Calculated properties

Al1 As3 B1 In2 Sb1 (Cm, monoclinic) was studied in MACE-MPA-0 (machine-learned potential), where its shear modulus (Hill average) equals 18.82 GPa and its Young's modulus (Hill average) equals 50.63 GPa.

Co1 Ni2 Ru2 Si10 (R3m, rhombohedral) was studied in MACE-MPA-0 (machine-learned potential), where its shear modulus (Hill average) equals 25.12 GPa, its Young's modulus (Hill average) equals 71.64 GPa, its elastic constant C11 equals 189.1 GPa, its elastic constant C12 equals 136.6 GPa, its elastic constant C13 equals 142.4 GPa and its elastic constant C33 equals 243.3 GPa.

scandium orthoniobate (ScNbO4) (P21, monoclinic) was studied in PBEsol, where its shear modulus (Hill average) equals 92.75 GPa, its Young's modulus (Hill average) equals 240.7 GPa, its Poisson's ratio (Hill average) equals 0.297, its longitudinal speed of sound in a polycrystal equals 7.872 km/s and its transverse speed of sound in a polycrystal equals 4.227 km/s.

Within rigid-ion Morse (force field), zinc tin trioxide (ZnSnO3) (R32, rhombohedral) is found to have a shear modulus (Hill average) of 75.65 GPa, a Young's modulus (Hill average) of 196.1 GPa, an elastic constant C11 of 268.8 GPa, an elastic constant C12 of 112.8 GPa, an elastic constant C13 of 97.70 GPa and an elastic constant C33 of 285.8 GPa.

Ag2 Nb1 O6 Ta1 (P4/m, tetragonal) was studied in MACE-MPA-0 (machine-learned potential), where its shear modulus (Hill average) equals 78.78 GPa, its Young's modulus (Hill average) equals 203.0 GPa, its elastic constant C11 equals 237.2 GPa, its elastic constant C12 equals 115.9 GPa, its elastic constant C13 equals 93.98 GPa and its elastic constant C33 equals 372.0 GPa.

Within PET-OMAD-S (machine-learned potential), hexagonal tungstia (P6/mmm, hexagonal) is found to have a shear modulus (Hill average) of 111.2 GPa, a Young's modulus (Hill average) of 275.7 GPa and an energy relative to the P4/nmm structure of 20.18 meV/atom.

zinc blende cadmium(II) selenide (F-43m, cubic) was studied in Stillinger-Weber (force field), where its shear modulus (Hill average) equals 31.25 GPa, its Young's modulus (Hill average) equals 78.48 GPa, its elastic constant C11 equals 87.50 GPa, its elastic constant C12 equals 36.53 GPa, its elastic constant C44 equals 35.82 GPa and its Poisson's ratio (Hill average) equals 0.256. As measured, CdSe (F-43m) has a Young's modulus of 53 GPa (film, on GaSb (211)B substrate, nanoindentation). As measured, CdSe (P63mc) has a shear modulus of 15 GPa (polycrystal, 298 K) and a Poisson's ratio of 0.37.

Within PBEsol, alpha-quartz silicon(IV) oxide (P3221, trigonal) is found to have a shear modulus (Hill average) of 38.53 GPa, a Young's modulus (Hill average) of 83.40 GPa, an elastic constant C11 of 73.69 GPa, an elastic constant C12 of 8.31 GPa and an elastic constant C13 of 10.64 GPa. Experiment gives it a shear modulus of 45 GPa (quartz, isotropic polycrystalline average), a Young's modulus of 76 GPa (quartz, single crystal, whisker, tensile along whisker axis), a C11 of 86.05 GPa (alpha quartz, single crystal), a C12 of 7 GPa (experiment quoted from Kushibiki et al.) and a C13 of 12 GPa (α quartz, single crystal).

Within PET-MAD-S 1.6+D3(BJ) (machine-learned potential), Hf3 Se8 Zr1 (P-1, triclinic) is found to have a shear modulus (Hill average) of 22.41 GPa, a Young's modulus (Hill average) of 54.77 GPa, a highest zone-centre vibration of the computed cell of 235.4 cm⁻¹, an energy relative to the C2/m order of 0.063 meV/atom and a Poisson's ratio (Hill average) of 0.222.

Within SevenNet-l3i5 (machine-learned potential), Ir1 Ru2 Si4 Ti1 (Pm, monoclinic) is found to have a shear modulus (Hill average) of 50.65 GPa, a Young's modulus (Hill average) of 139.7 GPa, a Poisson's ratio (Hill average) of 0.380, a longitudinal speed of sound in a polycrystal of 5.554 km/s, a transverse speed of sound in a polycrystal of 2.448 km/s and an elastic Debye temperature of 344.5 K.

Within PET-OMAD-S (machine-learned potential), Cs2RbGe3I9 (P-3m1) is found to have a shear modulus (Hill average) of 12.25 GPa, a Young's modulus (Hill average) of 30.26 GPa, an elastic constant C11 of 34.46 GPa, an elastic constant C12 of 8.95 GPa, an elastic constant C13 of 13.67 GPa and an elastic constant C33 of 30.00 GPa.

sphalerite zinc telluride was studied in PBE, where its shear modulus (Hill average) equals 22.16 GPa, its Young's modulus (Hill average) equals 56.84 GPa, its elastic constant C11 equals 63.19 GPa, its elastic constant C12 equals 33.78 GPa and its elastic constant C44 equals 29.17 GPa. Experiment gives it a shear modulus of 23.4 GPa, a Young's modulus of 61.1 GPa, a C11 of 71.3 GPa (cubic), a C12 of 40.8 GPa (zincblende, 298 K) and a C44 of 31.2 GPa (cubic).

Within PBEsol, HfTiS4 (P21/m) is found to have a shear modulus (Hill average) of 40.35 GPa, a Young's modulus (Hill average) of 104.2 GPa, a Poisson's ratio (Hill average) of 0.291, a longitudinal speed of sound in a polycrystal of 5.030 km/s and a transverse speed of sound in a polycrystal of 2.729 km/s.

Within PET-OMat-S (machine-learned potential), C5 Nb5 Ti1 (Cm, monoclinic) is found to have a shear modulus (Hill average) of 143.4 GPa and a Young's modulus (Hill average) of 355.5 GPa.

Within Stillinger-Weber (force field), Cd1 Hg4 Te5 (Imm2, orthorhombic) is found to have a shear modulus (Hill average) of 15.43 GPa, a Young's modulus (Hill average) of 41.28 GPa, a Poisson's ratio (Hill average) of 0.338, a longitudinal speed of sound in a polycrystal of 2.870 km/s, a transverse speed of sound in a polycrystal of 1.421 km/s and an elastic Debye temperature of 147.0 K. Experimentally, Hg0.8Cd0.2Te (alloy, F-43m) has a Young's modulus of 48.1 GPa (single crystal, (111) face, Bridgman-grown).

magnesium metastannate (MgSnO3) (Pm-3m, cubic) was studied in PET-MAD-S 1.6 (machine-learned potential), where its shear modulus (Hill average) equals 83.55 GPa, its Young's modulus (Hill average) equals 216.7 GPa, its elastic constant C11 equals 348.6 GPa, its elastic constant C12 equals 92.11 GPa and its elastic constant C44 equals 62.28 GPa.